Simulation summary

K2HgO2 [I4/mmm, No. 139], N_{O}; the study of a defect (r²SCAN+rVV10, against HSE06's band edges); defect formation energy E_f (E_F at midgap, most favorable chemical potentials) 3.10 eV
InP: InP with 1 P, 1 Si, 1 Zn and 1 H added, and 2 In removed, structure 8780cf; our DFT code (PBEsol); total energy change from the initial state -2.97 eV
ThSnF8 [Pm, No. 6]; r²SCAN+rVV10; atomic volume 15.6 Å3/atom
NaAlS2 [R-3m, No. 166]; r²SCAN; net magnetization 0.00 Bohr magnetons per atom
Ra2Ca2Bi2O [P63/mmc, No. 194]; r²SCAN+rVV10; net magnetization 0.00 Bohr magnetons per atom
tantalum oxyphosphate (TaO(PO4)) [Cmcm, No. 63]; r²SCAN; theoretical density 4.67 g/cc; decomposition energy ΔE_d (compound minus competing phases) -175 meV per atom; cohesive energy (E_coh) 6.46 eV atom⁻¹
LiBO2 [I-42d]; HSE06; calculated band gap 9.23 eV [experiment: LiBO2 (P21/c): optical gap = 7.56 eV (vacuum-UV transmission cutoff)]
Lu2PoO2 [I4/mmm, No. 139]; r²SCAN+rVV10; formation energy -3.09 eV atom⁻¹
Hf2N2Po [P21/m, No. 11], (100) surface; r²SCAN+rVV10; workfunction 4.38 eV
Hf2ZrBe4H [Imm2]; r²SCAN; formation energy -0.24 eV atom⁻¹
calcium fluoroberyllate (CaBeF4) [Cmcm, No. 63]; r²SCAN; net magnetization 0.00 Bohr magnetons per atom
SnS–50% SnSe solid solution with 10^19.6 cm⁻³ Na doping, grown at 650 °C (anion share 1); VASP (PBEsol with hybrid band edges); log10 of the free hole concentration p in cm⁻³ 19.81; log₁₀ of the charge carried by compensating defects in e per cm³ 15.03; base-10 logarithm of the equilibrium solubility in cm⁻³ 20.42; chemical potential excess over saturation -0.315 eV
CuAlS2, doped with 10^18.8 cm⁻³ Li, grown at 650 °C with anion share 1 and copper share 0.75; VASP (PBEsol); log10 of the free hole concentration p in cm⁻³ 20.11; log₁₀ of the charge carried by compensating defects in e per cm³ 14.94; chemical potential excess over saturation -0.787 eV
LiBaPt [P63/mmc], (10-12) surface; PBE; surface energy 0.49 J/m²
enargite-type copper selenophosphate; HSE06; calculated direct band gap 1.07 eV [experiment: optical gap = 1.4 eV (at room temperature, by diffuse reflectance, on a powder)]
4H polytype of SiC containing 10^17.9 Al dopant atoms/cm³ after 1400 °C growth in a 10^−3 bar hydrogen ambient with anion share 1 followed by annealing at 1250 °C; VASP (PBEsol with hybrid band edges) (remark: hydrogen from H2 or its compound with the anion, whichever gives it the lower chemical potential); log10 of the free hole concentration p in cm⁻³ 15.82; log₁₀ of the charge carried by compensating defects in e per cm³ 12.87; chemical potential excess over saturation -0.693 eV